Compound  Symmetry  System  Method  Remark  ω_max(Γ) [cm⁻¹]  experiment
hexagonal HfB₂  -  (101̄0)-plane biaxial strain: +0.75%  PET-MAD-S 1.6 (machine-learned potential)  without LO-TO splitting  754  -
monoclinic NbSe₂I₂  C2/m  -  rVV10  without LO-TO splitting  313  -
ε-InSe  -  (0001)-plane biaxial strain: +2.4%  rev-vdW-DF2  without LO-TO splitting  210  unstrained InSe (P-6m2): highest zone-centre phonon = 226 cm⁻¹ (Raman scattering)
YNiB2  Amm2  +2.25% uniaxial strain along [100], other dimensions held  HSE06  without LO-TO splitting  1023  -
orthorhombic AlCoMoNi  Pmmm  -  SevenNet-0 (machine-learned potential)  without LO-TO splitting  305  -
InCl2Br  C2/m  +4.5% shear strain between [010] and [001]  LDA  without LO-TO splitting  287  -
Cu3Sc3SeS5  P31m  on the lattice of Cu3Al3SeS5  r2SCAN  without LO-TO splitting  453  -
hexagonal CaSiTeO₆  P6̄c2  -  PBEsol  without LO-TO splitting  801  -
orthorhombic In₄AlPAs₄  Imm2  -  r²SCAN+D4  without LO-TO splitting  356  -
tetragonal MnRuAl  P4/nmm  lattice parameters set to MnFeAl values  PET-OMat-S (machine-learned potential)  without LO-TO splitting  429  -
rhombohedral ordered CuS₀.₅Te₀.₅  R3m  -  PET-OMAD-S (machine-learned potential)  without LO-TO splitting  329  -
cubic W₃Ir  Pm3̄n  -  r2SCAN  without LO-TO splitting  252  -